formula	space group	case	theory	remark	result	observed
CuHfN2	P3m1, no. 156	-1.5% uniaxial strain along [0001]	GGA-PBE	-	lattice constant a 3.264 Å; lattice constant c 5.123 Å; density 9.490 g/cm³; mean distance to the nearest neighbour 2.014 Å; shortest distance from Cu to its first shell of neighbours 1.921 Å; longest distance from Cu to its first shell of neighbours 2.097 Å	-
La3ScO6	Cm	-	BLYP+D3(BJ)-ATM	doubtful	mean electron mass 3.04 electron masses	-
TiO2	P3121	-	GGA-PBE	-	volume 19 Å³ per atom	TiO2 (P42/mnm): volume 10.39 Å³/atom (diffraction)
L10 CoPt	P4/mmm, no. 123	-	GGA-PBEsol	-	net moment 1.2 μB per atom	net moment 1.2 μB/atom
NaCl-type CaTe	-	-	r2SCANh+D4+SOC	-	calculated smallest direct gap 3.412 eV	-
LiFeP	P4/nmm, no. 129	+3% uniaxial strain along [001]	vdW-DF2	-	density of states within about 0.2 eV of the Fermi level 0.591 states/eV per atom; energy relative to the unstrained cell 3.618 meV/atom; uniaxial stress, positive in tension 2.795 GPa	-
Ni6SbSe2	I4mm, no. 107	on the lattice of Ni6SbTe2	DFT-LDA	-	density of states within about 0.2 eV of the Fermi level 0.841 states/eV per atom	-
Ba2Ru2N3F3	Fmm2, no. 42	-	AM05	-	density of states within about 0.2 eV of the Fermi level 0.186 states/eV per atom	-
hcp Sc	P63/mmc	at 1.5 GPa	GGA-PBEsol	-	density of states within about 0.2 eV of the Fermi level 1.863 states/eV per atom; mean Fermi velocity 2.529 10⁵ m/s	-
ZnSe	R3m	-	GGA-PBEsol	-	mean electron mass 0.09 electron masses	ZnSe (zincblende, F-43m): electron mass 0.17 m_e (300 K, density-of-states)
SiO2	I-42d, no. 122	at 8 GPa	HSE06@PBE	-	calculated smallest direct gap 8.593 eV	SiO2 (P42/mnm) at ambient pressure: optical gap 8.75 eV (single crystal, 290 K, optical absorption threshold)
LiGaSe2	R3m, no. 160	-	SevenNet-0 (machine-learned potential)	-	energy of formation -0.8 eV per atom	-
MnS2	Pa-3, no. 205	-	r²SCAN	-	net moment 0.3 μB per atom	-
ordered In0.5Al1.5O3	Cm, no. 8	+1% biaxial strain in the (001) plane, other dimensions held	GGA-PBE	-	energy relative to the unstrained cell 2.493 meV/atom; mean in-plane stress, positive in tension 3.608 GPa	-
NiMn2NbO8	C2/c, no. 15	-	PBE+U	-	largest spin moment on one atom 3.340 μB	-
MoMnCdAl9	P-6m2	-	PET-OMat-S (machine-learned potential)	without LO-TO splitting	top optical phonon 380 cm⁻¹	-